Experimentally, ErFeO3 (Pnma) has an ordered moment of 4.6 μB (for Fe, 43 K). We ran PBE0 on orthorhombic erbium ferrite (remark: 4f moments left out) and found that its spin moment of iron is 3.98 Bohr magnetons.
Experimentally, B4C (R-3m) has a transverse speed of sound of 8.7 km/s (ceramic, hot-pressed, 99.5% dense). Experimentally, B4C (rhombohedral, R-3m) has a longitudinal speed of sound of 13800 m/s (300 K, nominally B4C) and a Debye temperature of 1300 K. When B4C (tetraboron carbide) in Cm, No. 8 is calculated with RPBE, the longitudinal sound velocity is 14.1 km s⁻¹, the transverse sound velocity is 8.88 km s⁻¹ and the θ_Debye is 1487 K.
In the lab, InAs (F-43m) shows a volume of 27.79 Å³/atom (diffraction). We ran optB88-vdW on ZB indium monoarsenide and found that its cell volume per atom is 29.3 Å³/atom.
As measured, ZnGa2Se4 (I-4) has a band gap of 2.2 eV (defect chalcopyrite, 298 K, approximate). We ran B3LYP on defect chalcopyrite zinc selenogallate (on the r2SCAN structure) and found that its calculated minimum direct band gap is 2.76 eV.
When pyrochlore Cd2Re2O7 is calculated with r²SCANh, the formation energy per atom is -1.53 eV per atom.
Experiment gives MgSiP2 (I-42d) a volume of 20.65 Å³/atom (diffraction). We ran revPBE on chalcopyrite magnesium silicon diphosphide in I-42d, No. 122 and found that its cell volume per atom is 21.6 Å³/atom.
Measurements on PtHg2 (P4/mmm) find a = 4.675, c = 2.918 Å (PtHg2 type, tetragonal). We ran optB86b-vdW on PtHg2 in P4/mmm, No. 123 and found that its lattice parameter a is 4.764 Å and its unit-cell edge length c is 2.962 Å.
As measured, LiCl (Fm-3m) has a band gap of 9.5 eV (approximate, exciton absorption not clearly separated, optical absorption). When rock-salt LiCl in Fm-3m is calculated with PBE0, the calculated VBM–CBM gap is 8.50 eV.
When ZrMo2 (Fd-3m) is measured, a = 7.61 Å (diffraction). We ran optB88-vdW on C15 ZrMo2 and found that its lattice parameter a is 7.599 Å.
Experiment gives GdPt2 (Fd-3m) a net moment of 2.33 μB/atom (roughly, by magnetic measurements). We ran r2SCAN meta-GGA on cubic Laves phase GdPt2 and found that its net magnetic moment μ is 2.38 μ_B/atom.
As measured, CuCl2 (C2/m) has an ordered moment of 0.5 μB (monoclinic layered, for Cu, 2 K, neutron powder diffraction). We ran optB88-vdW on tolbachite (copper dichloride) and found that its spin moment of copper is 0.46 Bohr magnetons.
When defect stannite HgIn2Te4 is calculated with r²SCAN+D3, the formation energy per atom is -0.39 eV per atom.
Experimentally, Co2MnSi (Fm-3m) has a formation enthalpy of -169.6 kJ/mol, or -0.4394 eV/atom (powder, 298 K, high-temperature direct synthesis calorimetry). We ran BEEF-vdW, with its ensemble's spread on L21 Co2MnSi and found that its formation energy per atom is -0.45 eV per atom.
We ran HSE06+D3 on L12 Mn3Ir and found that its cell volume per atom is 14.4 Å³/atom.
When HgIn2Se4 (I-4) is measured, the band gap is 1.58 eV (experimental column of Table 2). We ran G0W0 from HSE06 on HgIn2Se4 (mercury indium selenide) in I-4, No. 82 (on the r2SCAN+rVV10 structure) and found that its calculated minimum direct band gap is 1.83 eV.
We ran SCAN on Ru2TiGe in Fm-3m and found that its formation energy per atom is -0.85 eV per atom.
When perovskite europium manganite is calculated with BLYP, the elastic modulus C33 is 245 GPa, the elastic modulus C44 is 84.1 GPa and the elastic modulus C66 is 91.8 GPa.
Experimentally, NiO (Fm-3m) has an ordered moment of 2.2 μB (for Ni, 300 K, magnetic X-ray scattering). We ran DFT (PBE) on bunsenite (nickelous oxide) and found that its spin moment of nickel is 1.37 Bohr magnetons.
In the lab, NdB6 (Pm-3m) shows a = 4.126 Å (CaB6 type, single crystal, X-ray diffraction). We ran AM05 on NdB6 (neodymium hexaboride) in Pm-3m, No. 221 and found that its lattice parameter a is 4.108 Å.
In experiments on NaLuS2 (R-3m), a = 3.885, c = 19.87 Å (α-NaFeO2 type, X-ray diffraction). When NaLuS2 in R-3m is calculated with r²SCAN+D4, the lattice parameter a is 3.875 Å and the unit-cell edge length c is 19.715 Å.
Experimentally, CaWO4 (I41/a) has a longitudinal speed of sound of 4.697 km/s (tetragonal, 293 K, Hill average of single-crystal elastic constants), a transverse speed of sound of 2.465 km/s (tetragonal, 295 K, Hill average of measured adiabatic single-crystal elastic constants) and a Debye temperature of 349.1 K (tetragonal, 293 K, from elastic constants, Hill average of single-crystal elastic constants). When CaWO4 in I41/a is calculated with r2SCAN meta-GGA, the longitudinal sound velocity is 4.69 km s⁻¹, the transverse sound velocity is 2.49 km s⁻¹ and the θ_Debye is 349 K.
We ran BEEF-vdW on K3GdF6 in P2_1/c, No. 14 (remark: without LO-TO splitting) and found that its ω_max(Γ) is 427 cm-1.
When TaFe2 in P63/mmc is calculated with DFT (PBEsol), the net magnetic moment μ is 0.14 μ_B/atom.
Experimentally, SiB6 (Pm-3m) has a volume of 10.06 Å³/atom (diffraction). When SiB6 in Pm-3m is calculated with B3LYP, the cell volume per atom is 10.1 Å³/atom.